DFT results

Calculations on a neutral Y vacancy (V_Y) (site 1 of 2) in monoclinic In1 N6 Sc3 Y2 (Pm, #6) (36-site supercell) with DFT (PBE) (remark: doubtful: the moment doesn't fit the electron count, so bands are partly filled on this k-mesh) yield a net spin moment of the cell of 0.750 μB and a largest spin moment on one atom of 0.092 μB.
Calculations on Cu replacing Fe (Cu_Fe) in cubic Fe1 Ni6 Pt1 (Fm-3m, #225) (substituted fraction x = 1/4) with DFT (PBEsol) yield a lattice constant a of 7.101 Å, a mean distance from the doped site to its 12 nearest neighbours of 2.530 Å and a change in volume per atom of -0.107 %.
Calculations on a neutral interstitial F atom (F_i) in orthorhombic C1 Si5 (Imm2, #44) (30-site supercell) with GFN1-xTB (tight binding) yield a density of states within about 0.4 eV of the Fermi level of 0.146 states/eV per atom.
With rev-vdW-DF2, we obtain for a sheet of In2Te5 (Cmc21) (1 layer) an ionization energy of 5.2 eV.
Calculations on monoclinic Cd2 Hg1 Mg2 Te8 Zn3 (Cm, #8) with DFT (PBE) yield a formation energy of -0.5 eV/atom.
Calculations on rhombohedral K1 S2 Y1 (R-3m, #166) with DFT (PBE) yield a volume of 26 Å³/atom. In experiments on K1 S2 Y1 (R-3m), the volume is 25.54 Å³/atom (293 K, diffraction).
With DFT (LDA), we obtain for the (11-20) face of rhombohedral Al2 As5 Ga1 In2 (R3m, #160) (d_slab = 6.2 Å) a computed smallest direct gap of 0.505 eV.
Calculations on the (11-20) face of rhombohedral Al1 O3 Sc1 (R3c, #161) (d_slab = 7.6 Å) with DFT (LDA) yield an ionization energy of 6.9 eV.
Calculations on the (11-20) face of trigonal Ge1 Si2 Sn1 (P3m1, #156) (8.1 Å slab, dangling bonds saturated with H) with DFT (PBEsol) yield an electron affinity of 3.4 eV.
With DFT (PBE), we obtain for zinc-blende CdS (F-43m) a formation energy of -0.6 eV/atom. In the lab, it shows a formation enthalpy of -147.6 kJ/mol, or -0.7651 eV/atom (powder, 298 K, oxide melt drop solution calorimetry).
Calculations on Ta2V3Si (P63/mmc) with PET-OMat-S (machine-learned potential) yield a volume of 15 Å³/atom.
Calculations on Zr replacing Nb (Zr_Nb) (site 1 of 2) in tetragonal Nb3 Sb1 (P42/mmc, #131) (-2.4% (001) epitaxial strain, dopant fraction 1/24) with DFT (LDA) yield a substitution energy of 0.2 eV.